Computed values

* tetragonal HfO2 in P42/nmc: revPBE mean atomic volume 11.5 Å³/atom [experimental value: HfO2 (P21/c): volume 11.53 Å³/atom (diffraction)]
* monoclinic ordered Ge0.375Si0.625 in Cm, external pressure of 2 GPa: DFT-r2SCAN mean atomic volume 20.6 Å³/atom
* monoclinic TaSi4Ge5 in Cm: GFN1-xTB (tight binding) mean atomic volume 22.9 Å³/atom
* spinel Sn3N4, external pressure of 9 GPa: DFT-PBE mean atomic volume 13.0 Å³/atom
* trigonal ZrSnS3Se in P3m1, external pressure of 3 GPa: PET-OMAD-S+D3(BJ) (machine-learned potential) mean atomic volume 20.3 Å³/atom
* cubic Ni2CuSn in F-43m, external pressure of 3 GPa: MACE-MPA-0 (machine-learned potential) mean atomic volume 13.1 Å³/atom [experimental value: Ni2CuSn (Fm-3m) at ambient pressure: volume 13.05 Å³/atom (diffraction)]
* orthorhombic Ti3Cu3Ga2B in Amm2: PET-OMat-S (machine-learned potential) mean atomic volume 13.8 Å³/atom
* MgTi4O8 in R-3m: DFT-PBEsol mean atomic volume 11.1 Å³/atom